[PBEsol] tetragonal NbRu, at 12 GPa (remark: without LO-TO splitting): highest phonon wavenumber at q = 0 (without LO–TO splitting) = 178 cm-1
[PBEsol] Ba-Bi-Pb compound BaBi2Pb in P4/mmm (remark: without LO-TO splitting): highest phonon wavenumber at q = 0 (without LO–TO splitting) = 117 cm-1
[PET-OMat-S (machine-learned potential)] Pt-Cu-Al compound PtCuAl2 in P4/mmm (remark: without LO-TO splitting): highest phonon wavenumber at q = 0 (without LO–TO splitting) = 365 cm-1
[LDA] Ga4PN3 in P-43m, at 10 GPa (remark: without LO-TO splitting): highest phonon wavenumber at q = 0 (without LO–TO splitting) = 614 cm-1
[PBE] Ag-Al compound Ag2Al3 in P-3m1 (remark: without LO-TO splitting): highest phonon wavenumber at q = 0 (without LO–TO splitting) = 278 cm-1
[Stillinger-Weber (force field)] α-gallium nitride, +3.6% biaxial strain in the (0001) plane (remark: without LO-TO splitting): highest phonon wavenumber at q = 0 (without LO–TO splitting) = 829 cm-1 [measured: unstrained GaN (P63mc): highest zone-centre phonon = 692 cm⁻¹ (300 K, inelastic x-ray scattering)]
[SevenNet-0 (machine-learned potential)] FeSbI in Pmn2_1 (remark: doubtful: it relaxed to a cell whose proportions differ from the given one's by over 8%; without LO-TO splitting): highest phonon wavenumber at q = 0 (without LO–TO splitting) = 236 cm-1
[MACE-MPA-0+D3(BJ) (machine-learned potential)] barium aluminum hafnium oxide (BaAl2HfO6) in R32 (remark: without LO-TO splitting): highest phonon wavenumber at q = 0 (without LO–TO splitting) = 757 cm-1
[SevenNet-0 (machine-learned potential)] FeCoF4 in Cmmm, -2.4% uniaxial strain along [010] (remark: without LO-TO splitting): highest phonon wavenumber at q = 0 (without LO–TO splitting) = 459 cm-1
[SevenNet-0 (machine-learned potential)] strontium hafnium oxide (Sr4Hf3O10) in I4/mmm (remark: without LO-TO splitting): highest phonon wavenumber at q = 0 (without LO–TO splitting) = 763 cm-1
[PBE] In3GaP4 in P-43m, -3% uniaxial strain along [110] (remark: without LO-TO splitting): highest phonon wavenumber at q = 0 (without LO–TO splitting) = 325 cm-1
[PET-OMat-S (machine-learned potential)] Ba2SbVO6 in Fm-3m (remark: without LO-TO splitting): highest phonon wavenumber at q = 0 (without LO–TO splitting) = 735 cm-1
[LDA] AlBNSb in P-6m2 (remark: without LO-TO splitting): highest phonon wavenumber at q = 0 (without LO–TO splitting) = 947 cm-1
[PBEsol] ordered Ga0.5Al0.5P in R3m, +2.4% biaxial strain in the (0001) plane (remark: without LO-TO splitting): highest phonon wavenumber at q = 0 (without LO–TO splitting) = 420 cm-1
[MEAM (force field)] Ti-Al compound TiAl2 in Cmmm (remark: without LO-TO splitting): highest phonon wavenumber at q = 0 (without LO–TO splitting) = 376 cm-1
[rev-vdW-DF2] lanthanum iridium phosphide (LaIrP) in I4_1md (remark: without LO-TO splitting): highest phonon wavenumber at q = 0 (without LO–TO splitting) = 325 cm-1